Computed values

Formula; Symmetry; Method; Remark; Result; experimental value
InTe5; P-1, no. 2; r2SCAN; -; net moment 0.00 μB per atom; -
FeSr2SbO6(001) surface; P2_1/c, no. 14; r2SCAN+U; -; surface energy 1.30 J/m²; -
Al3MoHf2; P6_3/mmc, no. 194; r2SCAN; -; bulk modulus 142 GPa; -
ScTe2; C2/m; HSE06; -; theoretical least direct gap 0.74 eV; -
Nb2Se; P4/nmm, no. 129; r2SCAN+rVV10; -; "mean ε2 of the transitions between bands from 800 to 2500 nm 40.4; mean absorption of a small sphere in water from 700 to 1350 nm 4.3 μm² per μm³; mean absorption of a small sphere in water from 400 to 700 nm 14.0 μm² per μm³"; -
DyAlO3; Pnma; full matrix elements in PBEsol, on HSE06's bands; -; "electron mobility from full matrix elements 7 cm²/(V s); hole mobility from full matrix elements 8 cm²/(V s)"; -
La3Mn4Sn4; Immm; r2SCAN+DMFT at 600 K with a fixed double counting, paramagnetic, with an assumed rate for phonons; -; "resistivity at 600 K by DMFT 300 μΩ cm; Seebeck coefficient at 600 K by DMFT -16.3 μV/K"; -
BaCu2SnS4; P3121; DD-RSH-CAM with spin-orbit coupling; -; theoretical band gap 2.23 eV; band gap = 1.96 eV (powder, 295 K, diffuse reflectance)
GaGeSe; R-3m, no. 166; HSE06 with spin-orbit coupling where it matters, at 300 K; -; density-of-states mass of the holes in HSE06 0.54 mₑ; -
Zr3SiC; Cmcm, no. 63; r2SCAN; -; energy of formation -0.88 eV per atom; -
Rh3CaGe7; R-3c, no. 167; r2SCAN, for the best-conducting or the mean polarisation; above a zero of ε1 at 0.60 eV that is too damped to count; energy of the lowest plasmon for the best-conducting or the mean polarisation 17.74 eV; -
TaDyN2(112) surface; Pnma, no. 62; r2SCAN; -; surface energy 1.74 J/m²; -
MgNa2GeTe4; I-42m, no. 121; phonons at Γ and the response to a field (r2SCAN+rVV10); -; "static permittivity, as AMSET was given it 15.2; polar phonon's effective energy 18 meV"; -
zinc-blende BP; F-43m, no. 216; HSE06; -; theoretical least direct gap 4.35 eV; BP (F-43m): smallest direct gap = 4.25 eV (film, photo- and electroreflectance)
CuInSeS; I212121; a fit to the RPA's screening (on r2SCAN's bands); -; inverse range of the screening 1.21 Å⁻¹; -
OsSbS; P2_1/c, no. 14; r2SCAN+rVV10; -; "shear modulus 110 GPa; Young's modulus 271 GPa"; -
Ti2ScN2(103) surface; Immm, no. 71; r2SCAN; -; work function 3.05 eV; -
Re3Mo; Fm-3m, no. 225; r2SCAN; -; energy of formation 0.16 eV per atom; -
TiHoSi; P4/nmm, no. 129; r2SCAN; -; volume 20.3 Å³ per atom; -
Er6LiS8; Fm-3m, no. 225; r2SCAN+rVV10; 4f moments left out; net moment 0.00 μB per atom; -
ordered Ga1.5Al0.5O3(0001) surface; R-3, no. 148; r2SCAN; -; surface energy 1.14 J/m²; -
Al2Sr3O6; R-3m, no. 166; r2SCAN; -; theoretical least direct gap 4.00 eV; Al2Sr3O6 (Pa-3): band gap = 6.3 eV
Ir5Fe; Cmmm, no. 65; r2SCAN; -; "density 20.20 g/cm³; energy above competing phases 27 meV/atom; cohesive energy 6.74 eV/atom; states at Fermi level 0.88 per eV per atom"; -
ZnCu2SiSe3S; P1, no. 1; r2SCAN+rVV10; -; "density 5.08 g/cm³; energy above competing phases 4 meV/atom; cohesive energy 3.77 eV/atom"; -
Ba2O; P4/nmm; Meep, on r2SCAN; -; "wire-grid extinction ratio at 365 nm 0.2 dB; wire-grid transmittance at 365 nm 48 %"; -
SnSb4Se5S2; P-3m1, no. 164; r2SCAN+rVV10; -; "density 5.61 g/cm³; cohesive energy 3.16 eV/atom"; -
HfCd; P4/nmm; r2SCAN; -; energy of formation -0.10 eV per atom; -
C2N2(001) surface; Pbca, no. 61; r2SCAN; -; surface energy 0.04 J/m²; -
Ga11ZnCo4; P2/m, no. 10; PBEsol; -; volume 15.1 Å³ per atom; -
RhFe3As8; P2/m, no. 10; r2SCAN+DMFT at 600 K with no U on the anions and a fixed double counting, paramagnetic, from the conductivity under 0.5 eV; -; plasma energy of the conductivity under 0.5 eV by DMFT 1.81 eV; -
Au2SrO4; I4_1/a, no. 88; r2SCAN; -; "shear modulus 45 GPa; Young's modulus 119 GPa"; -
Sc4SbTe3; P6_3/mmc, no. 194; Meep, on r2SCAN; -; "wire-grid extinction ratio at 365 nm 20.5 dB; wire-grid transmittance at 365 nm 68 %"; -